{"compound": "δ-gallium selenide", "system": "2D slab, 3-layer slab", "expt.": "GaSe (P-6m2): ionisation energy = 5.4 eV (ultraviolet photoemission in ultrahigh vacuum)", "method": "PBE0@PBE", "ionization potential (IP) [eV]": 6.04}